Simulation summary

formula & space group & system & functional & result & lab value \\
\hline
Al1 Co1 Cu1 W1 & P4mm & - & r2SCAN & N(E) within ~0.2 eV of E$_{F}$ 0.495 states/eV per atom; Fermi velocity averaged over the Fermi surface 3.996 10⁵ m/s; isotropically averaged Drude plasma energy 4.341 eV; mean ρ$_{0}$ × λ over crystal directions 11.91 10⁻¹⁶ Ω m² & - \\
ordered Sc$_{0.5}$Al$_{0.5}$N & Pmm2 & - & PBEsol & lowest optical phonon frequency at Γ (imaginary shown as negative) 160.1 1/cm & - \\
In8 Ni3 Pd1 & Pm-3m & - & MACE-MPA-0 (machine-learned potential) & cell volume per atom 20.9 Å^3/atom & - \\
Au2 Ga1 Y3 & P4/mmm & +0.75% uniaxial strain along [100] & HSE06 & cell volume per atom 23.2 Å^3/atom & - \\
Al2 As3 Ga1 & P3m1 & +2.4% biaxial strain in the (11-20) plane & PBEsol+D3 & calculated smallest valence-to-conduction band gap at the same k-point 0.844 eV & - \\
Ca1 Hf1 Na2 Te4 & P2/m & at 4 GPa & HSE06 & calculated energy gap 0.66 eV & - \\
Lu2 O3 & Pnma & - & r2SCAN & calculated smallest valence-to-conduction band gap at the same k-point 3.317 eV & Lu2 O3 (Ia-3): band gap = 5.5 eV (optical edge) \\
ordered Zr$_{0.5}$Ti$_{0.5}$NbN$_{2}$ & Pmm2 & - & PBEsol & cell volume per atom 10.5 Å^3/atom & - \\